At the DFT (r2SCAN) level, hexagonal Sn2NiZr6 (P-62m) shows a mass density of 7.231 g/cm^3, a mean nearest-neighbour (NN) spacing of 2.837 angstrom, a length of lattice vector a of 7.939 angstrom, a c lattice constant of 3.549 angstrom and an average distance from the Sn site to its 9 nearest neighbors of 3.029 angstrom.

According to PET-OMat-S (machine-learned potential), MnAuPd (I4mm) (remark: not the ground state) has a minimum optical phonon frequency ω_min at the Γ point (imaginary modes negative) of 118.0 cm^-1.

According to DFT (r2SCAN), AlB6Sb7 (R3) has a harmonic mean of the directional hole effective masses of 0.187 m₀.

At the EAM (force field) level, hexagonal Mg2Ni (P6222) (+0.75% shear strain between [11-20] and [1-100]) shows an E_strain of 0.060 meV/atom and a shear stress of 0.133 GPa.

According to r2SCAN+rVV10, triclinic C10H14O4Pt (P-1) ((001) biaxial strain, ε = -0.5%) has a length of lattice vector a of 5.673 angstrom, a b lattice parameter of 6.747 angstrom, a c lattice constant of 7.907 angstrom, a mass density of 2.519 g/cm^3, a mean nearest-neighbour (NN) spacing of 1.173 angstrom and a shortest Pt–neighbor distance in the first coordination shell of 1.983 angstrom. In the lab, C10H14O4Pt (P-1) shows a = 5.724, b = 7.075, c = 7.942 Å (single crystal, 200 K, single-crystal X-ray diffraction, on the paper's own axes).

At the DFT (PBEsol) level, monoclinic AlCuRu2 (P2/m) shows an average volume per atom of 13 A^3/atom.

According to hybrid DFT (HSE06), monoclinic Ga4CdAs4Se (Cm) has an average volume per atom of 24 A^3/atom.

According to rev-vdW-DF2, monoclinic Ti2Hf3S5Se5 (Cm) (remark: doubtful: it includes the strain energy of another functional's geometry) has a formation energy from the elements of -1.4 eV atom⁻¹.

According to GFN1-xTB (tight binding), tetragonal Al5As4Sb (I-4) has an elastic constant C44 of 36.08 GPa, a Poisson's ratio (Voigt–Reuss–Hill average) of 0.331, a HV (empirical estimate) of 3.925 GPa, a longitudinal sound speed in the polycrystalline material of 4.986 km s⁻¹, an isotropic aggregate VS of 2.507 km s⁻¹ and an elastic-constant Debye temperature TD of 297.2 K.

According to hybrid DFT (HSE06), tetragonal Ga2AuAgSe4 (I-4) (+2.25% uniaxial deformation along [100], cell otherwise fixed) has a mean nearest-neighbour (NN) spacing of 2.497 angstrom, a shortest Ag–neighbor distance in the first coordination shell of 2.677 angstrom and a maximum distance from Ag to its first-shell neighbors of 2.677 angstrom.

At the MACE-MPA-0 (machine-learned potential) level, Ta3V4 (I4/mmm) shows an elastic constant C44 of 20.92 GPa, a Poisson's ratio (Voigt–Reuss–Hill average) of 0.408, a longitudinal sound speed in the polycrystalline material of 4.380 km s⁻¹, an isotropic aggregate VS of 1.730 km s⁻¹ and an elastic-constant Debye temperature TD of 234.4 K.

According to DFT (r2SCAN), pyrite-type GeN2 (Pa-3) (-2% [111] uniaxial strain) has an average volume per atom of 8 A^3/atom.

At the PET-OMat-S (machine-learned potential) level, FeCo3B4 (Pm) (-2.25% uniaxial strain along [010]) shows an average volume per atom of 8 A^3/atom.

According to hybrid DFT (HSE06), stannite-type silver zinc tin sulfide (pressure: 3 GPa) has an average volume per atom of 22 A^3/atom.

According to DFT (PBEsol), L12 Cu3Al (Pm-3m) has a bulk modulus B of 150 GPa.

According to DD-RSH-CAM, tetragonal SbH4Br (P4/nmm) has a theoretical electronic band gap of 5.3 eV.